Calculated properties

Compound & Symmetry & System & Method & Remark & Computed E$_g$^dir [eV] & experiment \\
\hline
orthorhombic Bi$_2$Se$_3$ & No. 62 & - & HSE06@PBE & - & 1.521 & Bi2Se3 (layered, ambient-pressure phase, R-3m): band gap 0.16 eV (optical) \\
scrutinyite (PbO$_2$) & - & (1 0 0)-oriented surface, 7.6 Å film & r²SCAN & - & 0.794 & - \\
α-CsHF$_2$ & No. 140 & (1 0 0)-oriented surface, 12.2 Å film & HSE06@PBE & - & 8.423 & - \\
ordered Ge$_{0.5}$Si$_{0.5}$O$_2$ & No. 14 & (0 1 0)-oriented surface, 8.7 Å film & HSE06@PBE & - & 4.585 & - \\
monoclinic Li$_2$CO$_3$ & - & (0 0 1)-oriented surface, 8.7 Å film & PBEsol & - & 5.295 & bulk Li2CO3 (C2/c): optical gap 7.5 eV (roughly, between 7.1 and 7.6 eV by the onset's assumed shape, at 295 K, by reflection electron energy loss spectroscopy) \\
brookite TiO2 & Pbca & - & LDA & - & 2.200 & band gap 2.96 eV (brookite) \\
Cu$_2$CdTiS$_4$ & No. 121 & - & HSE06+D3(BJ) & - & 1.933 & - \\
scheelite-type SrMoO$_4$ & - & - & HSE06@PBE & - & 5.532 & - \\
monoclinic NiP2 & C2/c & - & LAK & doubtful: the k-points may have missed a band edge, or a crossing of bands & 0.747 & optical gap 0.73 eV (298 K) \\
In2PAs & P3m1 & (11-20) surface, 6.3 Å film & HSE06@PBE & - & 1.941 & - \\
wurtzite SnC & - & (11-20)-oriented surface, 3.5 Å film, hydrogen-capped & PBEsol & - & 3.980 & - \\
BiSbSeTe$_2$ & No. 10 & isolated sheet, 1 layer & PBEsol+D3(BJ) & - & 1.050 & - \\
ordered PbS$_{0.5}$Se$_{0.5}$ & No. 166 & - & HSE06 & - & 0.700 & PbS0.5Se0.5 (alloy, Fm-3m): band gap 0.33 eV (300 K) \\
ordered BiSbS$_{0.5}$Te$_{0.5}$Se$_2$ & No. 6 & - & HSE06@PBE & - & 0.524 & - \\
Ga$_2$AlP$_2$As & No. 156 & (11-20)-oriented surface, 5.9 Å film & PBEsol & - & 0.506 & - \\
LiAg$_2$Br$_3$ & No. 65 & - & HSE06 & - & 4.224 & - \\